Calculated properties

wurtzite boron monophosphide(11-20) surface (No. 186), film thickness 4.7 Å | PBE+D3(BJ) | E_vac − E_VBM 5.72 eV
BaSrCuO2Br(11-20) surface (No. 160), film thickness 8.2 Å | DFT (LDA) | E_vac − E_VBM 3.33 eV
MgZnO2 (P3m1), (11-20) surface, 9.8 Å film | DFT (PBEsol) | E_vac − E_VBM 5.76 eV
In2AlSb2As(100) surface (No. 44), film thickness 6.6 Å | DFT (PBE) | E_vac − E_VBM 4.66 eV
ZrSSe, point defect V_Zr^0 (next to 2 S and 4 Se) in a sheet, 36-site supercell | DFT (r2SCAN) | E_vac − E_VBM 6.34 eV
rock-salt NaBr (Fm-3m), (110) surface, 10.5 Å film | AM05 | E_vac − E_VBM 5.66 eV
boron nitride (BN) (No. 42), freestanding sheet, 2L | rSCAN | E_vac − E_VBM 6.03 eV
zincblende zinc monosulfide(110) surface (No. 216), film thickness 7.7 Å | HSE06@PBE | E_vac − E_VBM 6.90 eV; vs experiment: ionisation energy = 7.5 eV ((110) face, photoemission)
lanthanum lutetium oxide (LaLuO3), (11-20)-oriented film, ≈8-Å-thick layer, indices in the ordered crystal's lattice basis | vdW-DF-cx | E_vac − E_VBM 4.31 eV
InGaO2, freestanding sheet | DFT (PBEsol) (remark: doubtful) | E_vac − E_VBM 7.58 eV
KNaTe (Pnma), (001) surface, 13.9 Å film | DFT (LDA) | E_vac − E_VBM 3.74 eV
indium monoantimonide (InSb), (10-10)-oriented film, approx. thickness 12 Å, Bi instead of the outermost Sb | rVV10 | E_vac − E_VBM 4.19 eV
ilmenite-type zinc tin trioxide(0001) surface, film thickness 14.0 Å | DFT (PBEsol) | E_vac − E_VBM 6.94 eV
InAlSb2(11-20) surface (No. 156), film thickness 6.7 Å | optB88-vdW | E_vac − E_VBM 5.03 eV
Mg2AsCl(11-20) surface (No. 160), film thickness 6.5 Å | SCAN | E_vac − E_VBM 4.73 eV
Al2NP(11-20) surface (No. 156), film thickness 8.7 Å | DFT (r2SCAN) | E_vac − E_VBM 5.22 eV
tungstenite (tungsten(IV) sulfide) (No. 194), freestanding sheet, 1 ML | rev-vdW-DF2 | E_vac − E_VBM 5.92 eV; vs experiment: WS2 (R3m): ionisation energy = 5.74 eV (film, 1 layer)
GeSi3(001) surface (No. 10), 6.8 Å slab, dangling bonds saturated with H | HSE06@PBE | E_vac − E_VBM 5.01 eV
Hf3Se5Te, freestanding sheet | PBE0@PBE | E_vac − E_VBM 6.06 eV
Al2CS (R3m), (11-20) surface, 6.9 Å film | HSE06@PBE | E_vac − E_VBM 5.38 eV
bismuth antimonide (BiSb) (No. 160), (11-20) surface plane, film thickness 8.9 Å | DFT (PBEsol) | E_vac − E_VBM 4.36 eV
GaAlAsSb(11-20) surface (No. 156), film thickness 6.3 Å | WC | E_vac − E_VBM 4.95 eV
CsLuS2(11-20) surface (No. 194), film thickness 9.9 Å | PBEsol+D3 | E_vac − E_VBM 3.64 eV
MgO (Fm-3m), (001) surface, 16.8 Å film | DFT (PBE) | E_vac − E_VBM 5.23 eV; vs experiment: MgO (Fm-3m): ionisation energy = 9.1 eV (UPS)
HfZrO4 (Pmmn), (010) surface, 7.2 Å film | DFT (LDA) | E_vac − E_VBM 6.31 eV
InGaAsBi(11-20) surface (No. 160), film thickness 8.8 Å | r2SCAN+D4 | E_vac − E_VBM 4.63 eV
CaMgH4(100) surface (No. 11), film thickness 5.8 Å | DFT (PBE) | E_vac − E_VBM 5.70 eV
aluminium trichloride (AlCl3) (No. 12), freestanding sheet, 3L | DFT (LDA) | E_vac − E_VBM 7.61 eV
SnSiO4(100) surface (No. 113), film thickness 6.8 Å | PBE0@PBE | E_vac − E_VBM 9.40 eV
Ge2SSe (No. 26), freestanding sheet, 2L | DFT (r2SCAN) (remark: doubtful) | E_vac − E_VBM 4.89 eV; vs experiment: Ge2SSe (alloy, Pnma): ionisation energy = 5.6 eV (XPS)
ZnF2, (001) film, about 8 Å thick, with Hg for the outermost Zn | HSE06@PBE | E_vac − E_VBM 8.70 eV
ilmenite lithium metaniobate(11-20) surface, film thickness 5.2 Å | DFT (PBE) | E_vac − E_VBM 7.10 eV